First-principles data

| Compound | Space group | Case | Functional | Computed bandgap [eV] | expt. |
|---|---|---|---|---|---|
| tetragonal Y$_{2}$MoO$_{2}$ | I4/mmm, tetragonal | - | HSE06 | 0.0 | - |
| cubic CuAl | Pm-3m, cubic | - | HSE06 | 0.0 | CuAl (body-centered orthorhombic): band gap 0 eV (metallic, no gap) |
| monoclinic RuPS | P2$_{1}$/c, monoclinic | - | HSE06 | 1.3 | - |
| tetragonal CeCoGeH | P4/nmm, tetragonal | - | PBEsol | 0.0 | - |
| NbVC2 | Pmmn | 4 + 4 superlattice | r²SCAN | 0.0 | - |
| orthorhombic Cs$_{2}$Cu$_{2}$SSe | Amm2, orthorhombic | - | HSE06 | 2.8 | - |
| Ga2RuIr | Fm-3m | - | HSE06 | 0.0 | - |
| Ca2LaScCu2Se6 | Pm, no. 6 | (1,1) superlattice | r²SCAN | 0.7 | - |
| orthorhombic NbRuCoPt | Pmmm, orthorhombic | - | HSE06 | 0.0 | - |
| orthorhombic GeScBiS$_{2}$Te$_{2}$ | Imm2, orthorhombic | 1 + 1 superlattice | HSEsol | 0.0 | - |
| orthorhombic Sr$_{2}$Pd$_{2}$Ga | Fdd2, orthorhombic | - | HSEsol | 0.0 | - |
| BaTiS3 | Pm-3m | - | WC | 0.0 | BaTiS3 (hexagonal room-temperature phase, P63cm): band gap 0.3 eV (300 K, scanning tunnelling spectroscopy) |
| A15 niobium-germanium | Pm-3n, cubic | - | PBEsol | 0.0 | band gap 0 eV (A15, a metal, no gap) |
| PbSnSSe | Cm | - | HSE06 | 1.2 | - |
| ScInTe2 | P-3m1 | 1 + 1 superlattice | LDA | 0.0 | - |
| orthorhombic copper(III) oxide | Fdd2, orthorhombic | - | GW (G0W0@r2SCAN) | 0.9 | - |
| tetragonal Hf$_{2}$Zn | I4/mmm, tetragonal | - | HSE06 | 0.0 | - |
| trigonal CaBeSbH | P3m1, trigonal | - | HSE06 | 1.9 | - |
| tetragonal scandium(III) telluride | I4$_{1}$md, tetragonal | - | DD-PBE0 | 2.5 | - |
| orthorhombic Ag$_{2}$SiSTe$_{2}$ | Cmc2$_{1}$, orthorhombic | - | evGW@r2SCAN | 1.6 | - |
| ZnCd5SeSTe4 | P3m1 | 1 + 1 superlattice | CAM-B3LYP | 3.6 | - |
| orthorhombic Ag$_{3}$Au$_{3}$Sn$_{2}$ | Pmn2$_{1}$, orthorhombic | 2 + 2 superlattice | PBEsol | 0.0 | - |
| tetragonal SrLiCuO$_{2}$ | P-4m2, tetragonal | 2 + 2 superlattice | HSE06 | 3.3 | - |
| hexagonal Ba$_{2}$Cu$_{2}$BiAs | P-6m2, hexagonal | 1 + 1 superlattice | HSE06 | 0.0 | - |
| cubic IrAl$_{2}$ | Fm-3m, cubic | - | r²SCAN | 0.0 | - |
| cubic Ta$_{3}$Te | Pm-3n, cubic | - | HSEsol | 0.0 | - |
| ordered LaAuAl0.5In0.5Ga2 | Pmm2, no. 25 | (1,1) superlattice | HSE06 | 0.0 | - |
| trigonal PdTeSe | P3m1, trigonal | 3 + 3 superlattice | HSEsol | 0.0 | - |
| orthorhombic TiCl$_{2}$I$_{2}$ | Cmmm, orthorhombic | - | r2SCAN+D3(BJ) | 0.6 | - |
| rhombohedral Po$_{3}$As$_{2}$ | R-3m, rhombohedral | - | rev-vdW-DF2 | 0.0 | - |
| CuBSeS | I212121 | 1 + 1 superlattice | evGW0@PBEsol | 2.3 | - |
| hexagonal YGaCO | P6$_{3}$mc, hexagonal | - | WC | 1.6 | - |